Calculated properties

vdW-DF3-opt1 run on Si2SO3 (space group Cc), P1 order with 54% unlike pairs (remark: doubtful: it includes the strain energy of another functional's geometry) finished: energy relative to the C2 ordering with 54% unlike pairs = -10.20 meV atom⁻¹
DFT (r2SCAN) run on cubic perovskite SrFeO3 (space group Pm-3m) finished: cell volume per atom = 11.2 A^3/atom
DFT (r2SCAN) run on monoclinic Sc5HfN6 (space group C2/m), -1% uniaxial strain along [100] finished: cell volume per atom = 11.4 A^3/atom
MACE-MPA-0+D3(BJ) (machine-learned potential) run on SrCu2GeS4 (space group P3221) finished: cell volume per atom = 20.3 A^3/atom [experimental value: SrCu2GeS4 (P32): volume = 20.81 Å³/atom (diffraction)]
CHGNet 0.3.0 (machine-learned potential) run on rhombohedral KYS2 (space group R-3m) finished: Voigt–Reuss–Hill shear modulus = 14.32 GPa, E_Hill = 38.36 GPa, elastic stiffness coefficient c11 = 61.67 GPa, elastic stiffness coefficient c12 = 28.08 GPa, elastic stiffness coefficient c13 = 30.77 GPa, elastic stiffness coefficient c33 = 55.04 GPa
HSE06+D3 run on rhombohedral C4Cl3CoO4Pb (space group R3), on the lattice of C4Cl3CoO4Sn finished: average distance from each atom to its closest neighbor = 1.585 angstrom, mean distance d_avg of the 4 nearest atoms from the Pb site = 2.468 angstrom
DFT (PBEsol) run on Y6ScGaN8 (space group P2/m) (remark: doubtful: the gap is so narrow that the bands may be inverted) finished: hole eff. mass (directional harmonic avg.) = 0.369 m_e
HSE12s run on orthorhombic Ni3Fe3Cu2 (space group Cmmm) (remark: doubtful: the cell isn't fully relaxed) finished: magnetic moment per atom = 1.63 Bohr magnetons per atom
DFT (r2SCAN) run on hexagonal Zr6AlGaP (space group P-6) finished: average DOS within approximately ±0.2 eV of the Fermi level = 0.831 states/eV per atom
hybrid DFT (HSE06) run on trigonal Hf2TaWS8 (space group P3m1) finished: calculated band gap = 0.00 eV
PET-OMAD-S+D3(BJ) (machine-learned potential) run on gamma-InSe (space group R3m), +1% uniaxial strain along [1-100] finished: cell volume per atom = 27.4 A^3/atom
PET-OMAD-S (machine-learned potential) run on monoclinic ordered Mg0.25Hg0.75Se (space group Pc), +2% uniaxial strain along [001] finished: cell volume per atom = 28.2 A^3/atom